First-principles data

compound, space group, case, theory, remark, result, measured
MgZnPI, P3m1, -0.8% isotropic strain within the (0001) plane, AM05, without LO-TO splitting, top zone-centre optical mode 416 1/cm, -
sodium ferrite, C2/m, -, MACE-MPA-0 (machine-learned potential), doubtful, volume 11.3 Å³/atom, NaFeO2 (Pna21): volume 13.60 Å³/atom (diffraction)
FeSbS₄, Cm, [010]–[001] shear strain: +2.25%, LDA, -, total magnetic moment per atom 0.00 μB/atom, -
PdRuCo₈, P2/m, -1% isotropic strain within the (010) plane, MACE-MPA-0 (machine-learned potential), -, strain energy Es 2.827 meV per atom; direction-averaged in-plane stress σip (positive for tension) -3.901 GPa, -
indium gallium zinc oxide, R3m, -2% isotropic strain within the (0001) plane, PET-OMAD-S (machine-learned potential), -, strain energy Es 8.359 meV per atom; direction-averaged in-plane stress σip (positive for tension) -5.851 GPa, -
LiHTa₂O₆, R3, -, PBEsol, -, electron band mass 1.48 mₑ, -
RePt₉, P-6m2, 6 GPa, GFN1-xTB (tight binding), doubtful: it relaxed to a cell whose proportions differ from the given one's by over 8%, volume 16.8 Å³/atom, -
CdSn₅S₆, Pm, -0.75% isotropic strain within the (010) plane, HSEsol, -, theoretical band gap 0.97 eV, -
lead zirconate titanate 50/50, I4mm, +1.5% isotropic strain within the (001) plane, PBEsol, -, volume 13.5 Å³/atom, -
InGaO₃, P6₃/mmc, -, PBE, -, volume 12.0 Å³/atom, volume 11.42 Å³/atom (diffraction)
Mo3Fe3AlGe, Pm, +0.8% biaxial strain in the (010) plane, PBEsol, -, density of states N(E) averaged over approximately EF ± 0.2 eV 0.800 states/eV per atom; near-EF spin polarization -5.29 %; maximum site-projected spin moment 2.195 μ_B, -
TiAu, Pm-3m, lattice parameters set to TiPt values, WC, doubtful, total magnetic moment per atom 0.28 μB/atom, -